CuIn$_2$SbS$_2$ (I$\bar{4}$m2)
functional: DFT (PBEsol)
Voigt–Reuss–Hill shear modulus: 19.74 GPa
Hill-averaged Young's modulus: 53.32 GPa
C$_{11}$: 98.60 GPa
C$_{12}$: 35.97 GPa
C$_{13}$: 50.20 GPa
C$_{33}$: 68.37 GPa

Fe$_2$PtNi (P4mm), uniaxially strained by +1% along [001]
functional: DFT (PBEsol)
theoretical band gap: 0.00 eV

Heusler TiFe2Sn (Fm-3m), -2.4% biaxial strain in the (001) plane
functional: r2SCAN meta-GGA
remark: without LO-TO splitting
highest phonon wavenumber at q = 0 (without LO–TO splitting): 300 cm-1

B2 PdAl (Pm-3m), +1% biaxial strain in the (110) plane
functional: MACE-MPA-0 (machine-learned potential)
strain energy: 2.032 meV/atom
half-trace of the in-plane stress tensor (compression negative): 2.215 GPa

MgZn2O3 (P3m1), -3% biaxial strain in the (0001) plane
functional: DFT (PBEsol)
strain energy: 14.60 meV/atom
half-trace of the in-plane stress tensor (compression negative): -6.761 GPa

Sn$_2$C$_3$ (R3m)
functional: PET-MAD-S 1.6 (machine-learned potential)
remark: doubtful: it includes the strain energy of another functional's geometry
ΔE$_f$: 1.35 eV atom⁻¹

MgSiO3 (C2/m), -3% biaxial strain in the (100) plane
functional: rigid-ion Morse (force field)
strain energy: 17.92 meV/atom
half-trace of the in-plane stress tensor (compression negative): -9.461 GPa

BaSi$_2$ (P6/mmm), at p = 0.5 GPa
functional: DFT (PBEsol)
cell parameter a: 4.082 Å
lattice parameter c: 4.976 Å
density: 4.475 g cm⁻³
mean nearest-neighbour (NN) spacing: 2.713 Å
smallest first-neighbour distance of silicon: 2.357 Å
maximum distance from Si to its first-shell neighbors: 2.357 Å
measured: BaSi2 (P6/mmm) at ambient pressure: a = 4.39, c = 4.83 Å (diffraction); BaSi2 (orthorhombic BaSi2 type, Pnma) at ambient pressure: density = 3.68 g/cm³

RbAu$_3$Se$_2$ (P$\bar{3}$m1)
functional: DFT (PBEsol)
cell parameter a: 6.043 Å
density: 8.208 g cm⁻³
mean nearest-neighbour (NN) spacing: 2.660 Å
measured: a = 6.112 Å (single crystal, single-crystal diffraction)

BaAlGe (P$\bar{6}$m2)
functional: MACE-MPA-0 (machine-learned potential)
average volume per atom: 28.5 Å3/atom

TiSiC$_2$ (Cm), under biaxial strain of +0.8% in the (001) plane
functional: HSEsol
theoretical band gap: 1.65 eV

ZrAl3-type Pd$_3$Tl
functional: PET-OMat-S (machine-learned potential)
average volume per atom: 17.0 Å3/atom